DFT results

As measured, AgSe2TaO7 (Cmcm) has a band gap of 3.55 eV (powder, 295 K, diffuse reflectance). With r2SCAN+D3(BJ), we obtain for AgSe<sub>2</sub>TaO<sub>7</sub> (Cmcm, no. 63) a computed energy band gap of 2.44 eV. Calculations on Cs<sub>2</sub>YbBr<sub>3</sub>Cl (Immm, no. 71) with LAK (remark: 4f levels left out) yield a computed energy band gap of 5.08 eV. Calculations on a MgLaNi<sub>2</sub>P<sub>2</sub>(11-20) slab (P-3m1, no. 164) (d<sub>slab</sub> = 5.9 Å) with DFT-r2SCAN yield a computed energy band gap of 0.00 eV. With DFT-HSE06, we obtain for BaCF (C2/m, no. 12) a computed energy band gap of 4.65 eV.